Simulation summary

When monoclinic Ba₄AsSe₂I (P2/m) is calculated with r2SCAN, the cell volume per atom is 39.0 Å3/atom.

When cubic CaGeF₆ (Fm3̄m) is calculated with LDA (remark: doubtful), the directionally averaged hole effective mass (harmonic mean) is 4.482 m0.

When tetragonal Ti₄RuCu (P4/mmm) is calculated with PBEsol (remark: without LO-TO splitting), the highest-frequency Γ mode without LO–TO splitting is 328 cm⁻¹.

We ran HSE06 on tetragonal MgTiCu₂ (P4/mmm) (remark: doubtful: it includes the strain energy of another functional's geometry) and found that its heat of formation is -0.06 eV/atom.

When orthorhombic Ir₃Ru (Imm2) is calculated with SevenNet-0 (machine-learned potential), the maximum phonon frequency at Γ (simulation cell) is 110.9 cm⁻¹ and the ΔE_mix vs. P63/mmc Ru and P63/mmc Ir is -18.05 meV/atom.

We ran r²SCAN+rVV10 on trigonal ordered Sn₀.₆Ge₀.₄S₂ (P3̄m1) ((0001) plane strained biaxially by -2.4%) and found that its a is 3.479 Å, its lattice parameter c is 30.17 Å, its theoretical density is 4.316 g cm⁻³, its ⟨d_NN⟩ is 2.485 Å, its minimum first-shell distance around S is 2.428 Å and its longest S bond length in the first coordination shell is 2.523 Å.

We ran evGW@r²SCAN on cubic ZrAuIn (F4̄3m) and found that its calculated electronic band gap is 0.64 eV.

When cubic ZrAgIn (F4̄3m) is calculated with RPA@r²SCAN, the heat of formation is -0.09 eV/atom.

We ran HSE06 on AlBAsSb (R3m) (at 4 GPa) and found that its average DOS within approximately ±0.2 eV of the Fermi level is 0.226 states/eV per atom and its mean carrier speed at the Fermi energy is 11.92 10⁵ m/s.

We ran PET-OMat-S (machine-learned potential) on ZrTa2C (P63/mmc) and found that its cell volume per atom is 16.3 Å3/atom.

When tetragonal NbMo₄Pt₂Al (P4̄m2) is calculated with SOGGA11, the cell volume per atom is 15.7 Å3/atom.

When cubic Ge₃As₄ (Fd3̄m) is calculated with PET-OMat-S (machine-learned potential), the heat of formation is 0.22 eV/atom.

When tetragonal WNbSi₂ (P4mm) is calculated with MS-B86bl, the cell volume per atom is 14.7 Å3/atom.

When orthorhombic EuPd₂Pt₂Ag (Imm2) is calculated with SevenNet-0 (machine-learned potential), the cell volume per atom is 18.6 Å3/atom.

When orthorhombic ordered GaP₀.₆As₀.₄ (Imm2) is calculated with PBEsol, the B_0 is 78 GPa.

When orthorhombic LaYRhNi (Amm2) is calculated with AM05, the average DOS within approximately ±0.2 eV of the Fermi level is 0.658 states/eV per atom and the mean carrier speed at the Fermi energy is 4.026 10⁵ m/s.

When rhombohedral KHS (R3m) is calculated with r2SCAN, the cell volume per atom is 23.1 Å3/atom.

When tetragonal PdIn₂ (I4/mcm) is calculated with r2SCAN, the a is 6.568 Å, the lattice parameter c is 5.702 Å, the theoretical density is 9.074 g cm⁻³, the ⟨d_NN⟩ is 2.832 Å, the minimum first-shell distance around In is 2.832 Å and the longest In bond length in the first coordination shell is 3.597 Å.

Experiment gives TiIr3 (Pm-3m) a volume of 14.21 Å³/atom (diffraction). When L12 TiIr₃ is calculated with SCAN+rVV10, the cell volume per atom is 13.7 Å3/atom.

When rhombohedral CaLa₂HfO₆ (R3) is calculated with EV93 (remark: doubtful), the electron effective mass m* is 6.25 m0.

We ran r2SCAN on tetragonal TaNbCo₄Al₆ (I4/mmm) and found that its heat of formation is -0.46 eV/atom.

We ran r2SCAN on tetragonal HfAsBi (P4/nmm) and found that its cell volume per atom is 23.9 Å3/atom.

We ran r²SCAN+rVV10 on RhNi3 (I4/mmm) and found that its cell volume per atom is 11.4 Å3/atom.

When tetragonal Y₄Au₃Zn (P4/mmm) is calculated with PBEsol, the calculated electronic band gap is 0.00 eV.

We ran r2SCAN on Pd3CuAu2In6 (R-3) and found that its theoretical density is 9.773 g cm⁻³, its ⟨d_NN⟩ is 2.686 Å, its a is 7.295 Å, its lattice parameter c is 16.21 Å, its mean bond length at the Au site for 8-fold coordination is 2.800 Å and its mean bond length at the Cu site for 8-fold coordination is 2.738 Å.

When orthorhombic Lu₃C (Immm) is calculated with PBEsol, the lowest zone-centre optic mode frequency (negative when imaginary) is 84.00 cm⁻¹.

We ran HISS+SOC on orthorhombic Cs₂AgAuTiS₄ (C222) (at 0.5 gigapascals) and found that its calculated electronic band gap is 2.36 eV.

When tetragonal Sr₄ZnIn (P4/mmm) (-1.2% [001] uniaxial strain) is calculated with PBEsol, the average DOS within approximately ±0.2 eV of the Fermi level is 0.734 states/eV per atom, the ΔE vs. the undeformed cell is 0.376 meV/atom and the uniaxial stress (tension positive) is -0.306 GPa.

We ran r2SCAN on CdIn2SnO6 (R3) (+3% uniaxial strain along [1-100], other dimensions held) and found that its uniaxial stress (tension positive) is 7.841 GPa.

When orthorhombic La₄Cu₃Ge (Pmm2) is calculated with HSE06, the heat of formation is -0.35 eV/atom.

When rhombohedral Ti₂GaC (R3m) is calculated with PBEsol, the cell volume per atom is 13.4 Å3/atom.

We ran HSE06 on trigonal PbRuTeO₆ (P312) ((0001) plane strained biaxially by +2%) and found that its calculated electronic band gap is 1.80 eV.